Calculated properties

[PBE] α-zinc phosphide (P42/nmc), -3% uniaxial strain along [110]: lattice constant a = 8.047 Å, lattice constant c = 11.54 Å, density = 4.590 g/cm³, mean distance to the nearest neighbour = 2.362 Å, shortest distance from Zn to its first shell of neighbours = 2.333 Å, longest distance from Zn to its first shell of neighbours = 2.615 Å; vs experiment: unstrained Zn3P2 (tetragonal, P42/nmc): a = 8.1, c = 11.45 Å, density 4.55 g/cm³ (286 K)
[r²SCAN] Hf2TaN3 (Cm): density of states within about 0.2 eV of the Fermi level = 0.445 states/eV per atom
[PBEsol] Sn4As3 (R-3m), +3.6% uniaxial strain along [1-100]: volume = 25 Å³/atom; vs experiment: unstrained Sn4As3 (R-3m): volume 24.76 Å³/atom (diffraction)
[PBE+D3(BJ)] AlB3N4 (R3m): mean electronic relative permittivity = 4.824